Computed values

In experiments on Sn (phase not stated), the density is 7.3 g/cm³ (293 K, higher of two allotrope values). Within r²SCAN, simple cubic elemental tin is found to have a density of 6.886 g/cm³, a mean nearest-neighbour distance of 3.059 angstrom, a cell length a of 3.059 angstrom and a Sn-site bond length averaged over the 6 nearest neighbours of 3.059 angstrom.
Within GW (G₀W₀@PBE), HfTi₃O₈ (space group Cmmm) (+1.5% uniaxial strain along [010]) is found to have a computed min. direct gap of 3.590 eV.
As measured, Cs2AgInCl6 (Fm-3m) at ambient pressure has a volume of 28.68 Å³/atom (213 K, diffraction). caesium silver indium chloride double perovskite (space group Fm3̄m) (at 0.5 GPa) was studied in revPBE, where its volume per atom equals 31.4 A^3/atom.
Within PBE+D4, CuLi2Sb (space group Fm-3m) is found to have a lowest zone-centre optic mode frequency (negative when imaginary) of 60.93 cm^-1.